{"compound": "KLi3GeO4", "space_group": "P-1", "system": "-0.5% biaxial strain in the (001) plane", "method": "PBE0@PBE", "calculated bandgap [eV]": 6.23}
{"compound": "RbTlSnF6", "space_group": "P3m1, #156", "method": "HSE06@PBE", "calculated bandgap [eV]": 6.23}
{"compound": "Hf3Ni2Si3", "space_group": "Cmcm", "method": "AM05", "calculated bandgap [eV]": 0.00}
{"compound": "lead(II) zirconate", "space_group": "Amm2, #38", "method": "HSE06@PBE", "calculated bandgap [eV]": 3.68}
{"compound": "strontium titanium trioxide", "space_group": "Amm2, #38", "system": "+1.6% strain along [100], no Poisson relaxation", "method": "HSE06 hybrid DFT", "calculated bandgap [eV]": 3.37, "experimental value": "unstrained SrTiO3 (perovskite): band gap = 3.2 eV (approximate value)"}
{"compound": "SrAl2ZrO6", "space_group": "R32, #155", "method": "DFT (PBEsol)", "calculated bandgap [eV]": 3.54}
{"compound": "Ti5Sn3", "space_group": "P6_3/mcm, #193", "system": "(0001) plane strained biaxially by -2.4%", "method": "PW91", "calculated bandgap [eV]": 0.00}
{"compound": "LiAsI4", "space_group": "C2/m, #12", "method": "PBE+D3(BJ)", "calculated bandgap [eV]": 1.38}
{"compound": "ScCu2GaO4", "space_group": "P-3m1, #164", "system": "(0001) plane strained biaxially by -1.5%", "method": "PBEsol+U", "calculated bandgap [eV]": 1.14}
{"compound": "TiMoSSe3", "space_group": "P3m1", "system": "-2% biaxial strain in the (0001) plane", "method": "PBE+D3(BJ)", "calculated bandgap [eV]": 0.00}
{"compound": "BaNi2As2", "space_group": "C2/m", "system": "-1% biaxial strain in the (001) plane", "method": "DFT (PBE)", "calculated bandgap [eV]": 0.00, "experimental value": "unstrained BaNi2As2 (C2/m): band gap = 0 eV (a metal, no gap)"}
{"compound": "Sn2STe", "space_group": "Cm", "system": "-3% uniaxial strain along [100]", "method": "HSE06 hybrid DFT", "calculated bandgap [eV]": 0.00}
{"compound": "InGaCdO4", "space_group": "R3m", "method": "r2SCAN+D3(BJ)", "calculated bandgap [eV]": 1.18}
{"compound": "AlGa2Sb3", "space_group": "I-4m2, #119", "method": "HSE06@PBE", "calculated bandgap [eV]": 1.03}
{"compound": "RuPtCu2Al8", "space_group": "C2, #5", "system": "(001) plane strained biaxially by +1%", "method": "revPBE", "calculated bandgap [eV]": 0.00}
{"compound": "CaFe2TiO6", "space_group": "R3", "method": "PBE+U", "calculated bandgap [eV]": 2.04}
{"compound": "cotunnite-type titanium(IV) oxide", "method": "DFT (PBEsol)", "calculated bandgap [eV]": 1.77, "experimental value": "TiO2 (phase not stated): band gap = 3.2 eV (pure)"}
{"compound": "Zr2Ti2Te3Se5", "system": "sheet", "method": "r2SCAN meta-GGA", "calculated bandgap [eV]": 0.00}
{"compound": "MgSnZn2O4", "space_group": "Cm, #8", "system": "+1.5% strain applied along the [001] axis", "method": "HSE06@PBE", "calculated bandgap [eV]": 1.98}
{"compound": "In8Te2Se5S", "system": "2D form", "method": "DFT (PBEsol)", "calculated bandgap [eV]": 1.54}
{"compound": "ZrO2", "space_group": "P42/nmc", "system": "+3% uniaxial strain along [110], other dimensions held", "method": "PBE0@PBE", "calculated bandgap [eV]": 6.49, "experimental value": "unstrained ZrO2 (tetragonal, P42/nmc): band gap = 5.8 eV"}
{"compound": "mercury(II) sulfide", "space_group": "P6_3mc, #186", "method": "WC", "calculated bandgap [eV]": 0.00, "experimental value": "HgS (α (cinnabar, hexagonal), P3121): band gap = 2.0 eV"}
{"compound": "GeBiSb3Te7", "space_group": "P3m1", "system": "+3% biaxial strain in the (0001) plane", "method": "HSE06@PBE", "remark": "doubtful: the step to a band edge, which was taken from another method's bands, may not hold here", "calculated bandgap [eV]": 0.22}
{"compound": "TaNbV2O10", "space_group": "P4, #75", "system": "+2.4% strain applied along the [001] axis", "method": "DFT (PBE)", "calculated bandgap [eV]": 1.70}